Calculated properties

TaSe$_2$ in R$\bar{3}$m, No. 166; rev-vdW-DF2; DOS near E$_F$ (about ±0.2 eV): 0.553 states/eV per atom; ⟨v$_F$⟩: 4.869 10⁵ m/s
BaPtZnIn in R3m, +1.5% uniaxial strain along [0001], other dimensions held; DFT-r2SCAN (remark: without LO-TO splitting); highest Γ-point phonon frequency: 182 1/cm
Li5AlO4 in P2/m; DFT-PBEsol; average electron effective mass: 0.59 m₀
SrMoF$_6$ in P312, No. 149, -0.8% biaxial strain in the (11-20) plane; DFT-HSE06; calculated E$_{gap}$: 2.27 eV
Y$_3$InN in Pm$\bar{3}$m, No. 221, +2.25% biaxial strain in the (001) plane, other dimensions held; AM05; DOS near E$_F$ (about ±0.2 eV): 0.407 states/eV per atom; energy difference ΔE with respect to the unstrained lattice: 14.90 meV per atom; mean in-plane stress σ$_∥$ (positive = tensile): 4.558 GPa
HgGa$_2$Se$_4$ in P$\bar{4}$2m, No. 111; DFT-HSE06; calculated E$_{gap}$: 1.56 eV; vs measured: HgGa2Se4 (I-4): band gap 1.95 eV (single crystal, photoelectric measurements)
α-GeTe in R3m, No. 160, +3% uniaxial strain along [11-20]; MS0; energy difference ΔE with respect to the unstrained lattice: 6.284 meV per atom; uniaxial stress σ (positive in tension): 2.503 GPa
CdCl$_2$ in P$\bar{3}$m1, No. 164; DFT (LDA); calculated E$_{gap}$: 3.40 eV; vs measured: CdCl2 (phase not stated): band gap 6.7 eV (35 K, approximate, onset of interband transition above exciton peak, reflectance)
ScCu2Sn3 in P6/mmm; PET-OMat-S (machine-learned potential); second-order elastic constant C$_{11}$: 66.72 GPa; second-order elastic constant C$_{12}$: 67.44 GPa; second-order elastic constant C$_{13}$: 38.12 GPa; second-order elastic constant C$_{33}$: 140.9 GPa; second-order elastic constant C$_{44}$: -3.35 GPa
ZrCu2Ni2Ga in Imm2, +1% biaxial strain in the (001) plane; HSE12; calculated E$_{gap}$: 0.00 eV
Hf$_3$TeSe$_5$ in P31m, No. 157; DFT-r2SCAN (remark: doubtful: it includes the strain energy of another functional's geometry); formation energy per atom: -1.46 eV atom⁻¹
GaAl$_3$N$_4$ in P$\bar{4}$m2, No. 115, -1.2% biaxial strain in the (001) plane; sX-LDA; calculated E$_{gap}$: 4.13 eV; vs measured: Al0.75Ga0.25N (alloy, wurtzite, P63mc): band gap 5.25 eV (film, 300 K, deep-UV photoluminescence)
InSbGeTe$_4$ in R3m, No. 160, -1% biaxial strain in the (0001) plane; r²SCAN+rVV10; unit-cell edge length a: 4.210 Å; cell parameter along the c axis: 41.10 Å; density: 6.471 g cm⁻³; mean nearest-neighbor separation: 2.935 Å; shortest bond length from Sb to its first coordination sphere: 2.972 Å; distance from Sb to its farthest first-shell neighbor: 3.193 Å; vs measured: unstrained InSbGeTe4 (trigonal): density 6.4722 g/cm³ (X-ray density from lattice parameters)
Sc$_2$ZrN$_2$ in Immm, No. 71; HISS; DOS near E$_F$ (about ±0.2 eV): 0.385 states/eV per atom
InGa$_3$Al$_2$Sb$_6$ in C222, No. 21; DFT-HSE06; calculated E$_{gap}$: 1.08 eV
Mg$_3$Zr$_2$TiN$_6$ in C2/m, No. 12; PET-OMAD-S (machine-learned potential); formation energy per atom: -1.50 eV atom⁻¹